At the HSE level, Ba3SiO in Pm-3m, #221 (on the lattice of Sr3SiO) shows a DOS within ~0.2 eV of E_F of 0.051 states/eV per atom.
At the DFT-LDA level, AlCuO2 in I-42d, #122 shows a DOS within ~0.2 eV of E_F of 0.389 states/eV per atom.
At the GGA-PBEsol level, ScCoTiSi2 in C2/m (+3% biaxial strain in the (100) plane, other dimensions held) shows a DOS within ~0.2 eV of E_F of 0.682 states/eV per atom, an E(ε) − E(0) of 26.26 meV atom⁻¹ and a direction-averaged in-plane stress σ_ip (positive for tension) of 9.190 GPa.
At the WC level, SnSc3 in Pm-3m, #221 shows a DOS within ~0.2 eV of E_F of 2.053 states/eV per atom and an average Fermi velocity of 1.890 10⁵ m/s.
According to AM05, SnPbHgMgTe4 in P2/m, #10 has a DOS within ~0.2 eV of E_F of 0.196 states/eV per atom.
At the HSE03 level, Mn2TmGe2 in I4/mmm, #139 shows a DOS within ~0.2 eV of E_F of 0.407 states/eV per atom, a spin polarization near E_F of -30.43 % and a largest single-site spin moment (m_max) of 3.579 Bohr magnetons. In experiments on it, the ordered moment is 6.63 μB (polycrystal, for Tm, 2 K, neutron powder diffraction).
At the HSE level, In2Au3PdCa2 in P3m1, #156 (+2% biaxial strain in the (0001) plane, other dimensions held) shows a DOS within ~0.2 eV of E_F of 0.374 states/eV per atom.
At the HSE12s+SOC level, Sr4Au3Sb in I4/mmm (+2% biaxial strain in the (001) plane) shows a DOS within ~0.2 eV of E_F of 0.434 states/eV per atom, an E(ε) − E(0) of 6.213 meV atom⁻¹ and a direction-averaged in-plane stress σ_ip (positive for tension) of 1.540 GPa.
According to r²SCAN, Mn2SiGe in P21, #4 (+1.6% biaxial strain in the (001) plane) has a DOS within ~0.2 eV of E_F of 0.406 states/eV per atom, a spin polarization near E_F of -18.47 % and a largest single-site spin moment (m_max) of 2.531 Bohr magnetons.
According to GGA-PBEsol, SrCuSb in P63/mmc has a DOS within ~0.2 eV of E_F of 0.191 states/eV per atom.
According to WC, Np in P4/nmm (+3.6% biaxial strain in the (001) plane, other dimensions held) has a DOS within ~0.2 eV of E_F of 2.785 states/eV per atom and an average Fermi velocity of 1.697 10⁵ m/s.
At the vdW-DF-C09 level, MgZr4N5 in Immm (+1.5% biaxial strain in the (001) plane) shows a DOS within ~0.2 eV of E_F of 0.255 states/eV per atom.
At the r2SCAN+rVV10 level, LiMgLa2Co2Si4 in C222 (remark: doubtful: the run may have ended in a false, metastable or unconverged electronic or spin state) shows a DOS within ~0.2 eV of E_F of 0.380 states/eV per atom, a spin polarization near E_F of -27.81 % and a largest single-site spin moment (m_max) of 1.715 Bohr magnetons.
According to vdW-DF, Ti2PtNiCu2Al2 in P-4m2 has a DOS within ~0.2 eV of E_F of 0.498 states/eV per atom.
According to WC, InTiSc2 in P4/mmm, #123 has a DOS within ~0.2 eV of E_F of 1.247 states/eV per atom and an average Fermi velocity of 2.708 10⁵ m/s.
At the HSE level, Hg2Cd2MgSe5 in C2/m, #12 shows a DOS within ~0.2 eV of E_F of 0.152 states/eV per atom.
According to DFT-LDA, Bi3Se4 in R-3m, #166 (at 1.5 GPa) has a DOS within ~0.2 eV of E_F of 0.394 states/eV per atom.
At the BLYP level, ZnMg5 in Amm2, #38 shows a DOS within ~0.2 eV of E_F of 0.356 states/eV per atom.
At the WC level, Au5Ir3 in P4/mmm, #123 (on the lattice of Ir3Rh5) shows a DOS within ~0.2 eV of E_F of 1.061 states/eV per atom.
At the r²SCAN level, Pd5Ru in C2/m, #12 (+1.6% uniaxial strain along [100]) shows a DOS within ~0.2 eV of E_F of 1.556 states/eV per atom, an E(ε) − E(0) of 2.349 meV atom⁻¹ and a uniaxial stress (tension positive) of 3.152 GPa.
At the DFT-LDA level, AgV7 in I4/mmm, #139 (remark: doubtful: the average over energy may be far from the value at the Fermi level itself, and can even change the other way) shows a DOS within ~0.2 eV of E_F of 1.109 states/eV per atom.
At the optPBE-vdW level, Ca2CrO4 in I4/mmm (+4.5% shear strain between [110] and [001]) shows a DOS within ~0.2 eV of E_F of 0.371 states/eV per atom, a spin polarization near E_F of 90.83 %, a largest single-site spin moment (m_max) of 1.782 Bohr magnetons, an E(ε) − E(0) of 6.337 meV atom⁻¹ and a shear stress τ of 3.785 GPa.
According to r²SCAN, CaSrN4 in C2, #5 (at 4 GPa) has a DOS within ~0.2 eV of E_F of 0.412 states/eV per atom.
At the r²SCAN level, SnBa in P63/mmc, #194 (remark: doubtful) shows a DOS within ~0.2 eV of E_F of 1.006 states/eV per atom and an average Fermi velocity of 4.241 10⁵ m/s.
According to GGA-PBEsol, Hg2SrBaSb2 in P-3m1, #164 (at 2 GPa) has a DOS within ~0.2 eV of E_F of 0.325 states/eV per atom.
At the DFT-LDA level, SrTeSe2 in P4mm (remark: doubtful: the k-mesh, or the interpolation on it, may be too coarse) shows a DOS within ~0.2 eV of E_F of 0.027 states/eV per atom.
According to DFT-LDA, Sn2MnZr6 in P-62m, #189 has a DOS within ~0.2 eV of E_F of 1.129 states/eV per atom.
At the rSCAN level, BiIn2NiPd in P3m1, #156 shows a DOS within ~0.2 eV of E_F of 0.488 states/eV per atom.
According to HSE, W2Nb2CN2 in Imm2, #44 (on the lattice of Nb2Cr2CN2) has a DOS within ~0.2 eV of E_F of 0.254 states/eV per atom.
According to GGA-PBEsol, Zn4CuIr3La2 in P-4m2, #115 (remark: doubtful) has a DOS within ~0.2 eV of E_F of 0.378 states/eV per atom.
At the r²SCAN level, BaHgCu2P2 in P-3m1 shows a DOS within ~0.2 eV of E_F of 0.228 states/eV per atom.
At the AM05 level, InCoRuV in P4mm, #99 shows a DOS within ~0.2 eV of E_F of 0.885 states/eV per atom, an average Fermi velocity of 1.358 10⁵ m/s, a spin polarization near E_F of 44.24 % and a largest single-site spin moment (m_max) of 0.907 Bohr magnetons.